First-principles data

Within r²SCAN, PdAu3Cu2In3(10-10) surface (space group P-62m) (19.8 Å film) is found to have a calculated band gap Eg of 0.00 eV. Within LDA, FeZn2(110) surface (space group I4/mmm) (5.5 Å film) is found to have a calculated band gap Eg of 0.00 eV. Within HSE03, a sheet of SiAsS (space group P-1) (1 layer) is found to have a calculated band gap Eg of 2.30 eV. In3GaTeSe2S (space group P2/m) was studied in evGW0@r²SCAN, where its calculated band gap Eg equals 1.41 eV. Within HSE12, Al9Ni4Pt2 (space group R3) is found to have a calculated band gap Eg of 0.00 eV. Within HSE06, RePtFe2 (space group C2/m) (remark: not the ground state) is found to have a calculated band gap Eg of 0.00 eV. Within LDA, the (100) surface of Ti2WSi2 (space group P4/mbm) (9.7 Å film) is found to have a calculated band gap Eg of 0.00 eV. Within r²SCAN, a (101)-oriented film of Ca2LaAu2 (about 8 Å thick (on the ordered crystal's own axes), with Ba for the outermost Ca) is found to have a calculated band gap Eg of 0.00 eV. MgAg2GeO4(100) surface (space group I-4) (10.0 Å film) was studied in LDA, where its calculated band gap Eg equals 0.69 eV. Within HSE06, Nb2Co7 (space group C2/m) is found to have a calculated band gap Eg of 0.00 eV. A (001)-oriented film of SrIrIn2 (about 8 Å thick, with Al for the outermost In) was studied in PBEsol, where its calculated band gap Eg equals 0.00 eV. MgZrN2(100) surface (space group Pnma) (9.6 Å film) was studied in HSE06, where its calculated band gap Eg equals 2.79 eV. Within LDA, the (10-10) surface of NiAs-type NbS (space group P63/mmc) (16.9 Å film) is found to have a calculated band gap Eg of 0.00 eV. Within HSE06, MgPdGa(010) surface (space group Pnma) (8.3 Å film) is found to have a calculated band gap Eg of 0.00 eV. Within r²SCAN+rVV10, Mg5Pt6In (space group Immm) is found to have a calculated band gap Eg of 0.00 eV. LiFeAl2O6(010) surface (space group C2/m) (4.2 Å film) was studied in HSE06 (remark: not the ground state), where its calculated band gap Eg equals 2.37 eV. NaMn3O6(010) surface (space group C2/m) (8.4 Å film) was studied in HSE06, where its calculated band gap Eg equals 2.67 eV. Within HSE12, pyrite PdSe2(010) surface (9.0 Å film) is found to have a calculated band gap Eg of 0.00 eV. Experiment gives bulk PdSe2 (Pbca) a band gap of 0.4 eV (thermal gap). Within HSE06, Co3NiB4 (space group Cm) is found to have a calculated band gap Eg of 0.00 eV. Within HSE06, Ta4NbTe4 (space group I4/m) is found to have a calculated band gap Eg of 0.00 eV. Within HSE06, a (100)-oriented film of Ti2In5 (about 10 Å thick) is found to have a calculated band gap Eg of 0.00 eV. Within HSE06, Rb2Na2Pb4SbAs3 (space group Cm) is found to have a calculated band gap Eg of 0.61 eV. Within r²SCAN, rutile SnO2 is found to have a calculated band gap Eg of 1.77 eV. Experimentally, SnO2 (P42/mnm) has a band gap of 3.5 eV (n-type electrode). Pt5In(010) surface (space group C2/m) (8.5 Å film) was studied in r²SCAN-L, where its calculated band gap Eg equals 0.00 eV. Within HSE06, Ca4Au5In (space group P4/mmm) is found to have a calculated band gap Eg of 0.00 eV. Within HISS, YFeF6(100) surface (space group C2/m) (5.2 Å film) is found to have a calculated band gap Eg of 5.78 eV. Within MS0, the (001) surface of BaMgO2 (space group Pnma) (12.0 Å film) is found to have a calculated band gap Eg of 3.47 eV. Within HSE06, Co2Pt2Cu(010) surface (space group Imm2) (5.4 Å film) is found to have a calculated band gap Eg of 0.00 eV. Within HSE06, CuSn2(111) surface (space group Fm-3m) (14.8 Å film) is found to have a calculated band gap Eg of 0.00 eV. YBiMo2N6 (space group C2/c) was studied in HSE06, where its calculated band gap Eg equals 2.21 eV. rhombohedral BaCeO3(11-20) surface (space group R-3c) (6.2 Å film) was studied in HSE06, where its calculated band gap Eg equals 4.17 eV. When bulk BaCeO3 (Pnma) is measured, the band gap is 4.1 eV (optical absorption). In3Ga2Sb5 (space group I-4m2) was studied in HSE06, where its calculated band gap Eg equals 0.32 eV.